DFT results

## Sc₃CrO₆ (R3̄, rhombohedral)
r²SCAN results
bulk modulus B: 192 GPa

## Zr2Sn (Pnma), (011) surface
r²SCAN results
work function: 4.1 eV

## (100)-oriented zinc indium selenide surface (I4̄, tetragonal)
the study of adsorption in HSE06 (starting from r2SCAN+rVV10's structures) results
E_ads(H) from HSE06: 0.33 eV

## B2 thallium(I) chloride
r2SCAN+rVV10 results
V/N: 27 Å³/atom
measured: volume 29.68 Å³/atom (diffraction)

## ScZr₃C₃Cl₂ (P3m1, trigonal)
r²SCAN results
density: 4.89 g/cc
signed distance to the hull of all other phases (positive above): 13 meV/atom
atomization energy per atom: 6.60 eV/atom
Fermi-level density of states: 0.20 per eV per atom

## La₁₀Bi₈O₂₇ (P1, triclinic)
HSE results
calculated Eg: 2.2 eV

## Al₂HfO₅ (Cmcm, orthorhombic)
HSEsol results
calculated direct band gap: 6.82 eV
density: 5.98 g/cc
signed distance to the hull of all other phases (positive above): 105 meV/atom

## (100)-oriented HfTa₃Si₂ surface (Cmmm, orthorhombic)
r²SCAN results
work function: 4.5 eV

## (0001)-oriented HgAl₄ surface (R3̄m, rhombohedral)
r²SCAN results
surface energy σ: 0.2 J/m²

## ScMnCu₄ (F4̄3m, cubic)
LDA results
density: 7.64 g/cc
Fermi-level density of states: 0.85 per eV per atom

## Al₂₃VTe₁₄S₂₂ (P1, triclinic)
r2SCAN+rVV10 results
modulus of rigidity (G): 22 GPa
Young's modulus: 53 GPa

## Zr₁₀Pb₃B₁₆ (P3m1, trigonal)
r²SCAN results
ΔHf: -0.9 eV/atom

## GdSn₂NbV₈O₂₈ (P1̄, triclinic)
HSE results
calculated direct band gap: 3.86 eV

## ZrPH (P4/nmm, tetragonal)
r²SCAN results
modulus of rigidity (G): 50 GPa
Young's modulus: 132 GPa

## La₄Cu₃RhO₁₂ (P2₁/c, monoclinic)
r²SCAN results
modulus of rigidity (G): 68 GPa
Young's modulus: 178 GPa

## RbCdAs (P4/nmm, tetragonal)
r²SCAN results
bulk modulus B: 26 GPa

## CaMgW₂O₈ (P2₁/c, monoclinic)
HSE results
V/N: 15 Å³/atom

## YPtAl2 (Cmcm)
r²SCAN results
ΔHf: -1.1 eV/atom

## WIr₂ (P2₁/m, monoclinic)
r²SCAN results
magnetization M: 0.0 μB/atom

## (111)-oriented Sc₂NiAs surface (Amm2, orthorhombic), nonmagnetic calculation
r²SCAN results
surface energy σ: 1.2 J/m²

## Sc₁₂AlSe₁₆ (I4̄3m, cubic)
r²SCAN results
magnetization M: 0.0 μB/atom

## MgPdTeO6 (Pnc2), (100) surface
r²SCAN results
surface energy σ: 1.6 J/m²

## (213)-oriented Cs₂(N₃)Br surface (I4/mmm, tetragonal)
r2SCAN+rVV10 results
surface energy σ: 0.3 J/m²

## Hf₁₁MoN₁₆ (P2, monoclinic)
HSEsol results
highest magnetic moment on any atom: 0.97 μ_B
μ_0M_s: 0.00 T

## chalcopyrite CdSiSb₂
r²SCAN results
ion-clamped dielectric constant (r²SCAN): 14.82

## (011̄2)-oriented KBa₂CrTa₂O₉ surface (P3̄m1, trigonal), slab: large
the study of adsorption in HSE06 (starting from r2SCAN's structures) results
E_ads of CO (HSE06): -0.33 eV

## BaPbS₄ (C2, monoclinic)
r²SCAN results
magnetization M: 0.0 μB/atom

## Pd₅Si₂ (C2/c, monoclinic)
r²SCAN results
bulk modulus B: 166 GPa

## LiMg₃IrPtGa₂ (P3̄m1, trigonal)
r2SCAN+rVV10 results
density: 7.49 g/cc
signed distance to the hull of all other phases (positive above): 24 meV/atom
atomization energy per atom: 3.92 eV/atom
Fermi-level density of states: 0.43 per eV per atom

## (112)-oriented Cu₃PTe₄ surface (I4̄2m, tetragonal)
r2SCAN+rVV10 results
surface energy σ: 0.5 J/m²

## Au₃Ti₆N₄ (R3m, rhombohedral)
r²SCAN results
ΔHf: -1.3 eV/atom

## BaNb₃O₆ (P6₃/mcm, hexagonal)
r²SCAN results
average surface energy γ_avg of the Wulff particle: 1.25 J/m²
surface area fraction of the dominant form on the equilibrium crystal shape: 35 %
flatness of the equilibrium crystal shape: 1.33
particle elongation (Gibbs–Wulff construction): 1
sphericity of the equilibrium crystal shape: 0.94
formation energy E_f of 5 nm NPs: -2.713 eV/atom